Calculated properties

r2SCAN run on zircon-type HfSiO4 finished: net magnetic moment = 0.00 μB per atom
r2SCAN+rVV10 run on Co5Se4I2 [P-4m2] finished: net magnetic moment = 0.00 μB per atom
PBE run on GdO2H [R-3m, no. 166] finished: net magnetic moment = 0.00 μB per atom
r2SCAN run on Mn2CoAl [F-43m, no. 216] finished: net magnetic moment = 0.49 μB per atom [expt.: saturation moment per atom = 0.515 μB (polycrystal, 5 K, SQUID VSM magnetisation)]
r2SCAN run on KMn4Sb2As [P4/mmm] finished: net magnetic moment = 0.00 μB per atom
r2SCAN run on Eu2C6S [P-3m1, no. 164] finished: net magnetic moment = 1.56 μB per atom
r2SCAN+rVV10 run on NbI5 [P-1, no. 2] finished: net magnetic moment = 0.00 μB per atom
r2SCAN+rVV10 run on Rb2Na3TlSe4 [P4_2/mcm, no. 132] finished: net magnetic moment = 0.00 μB per atom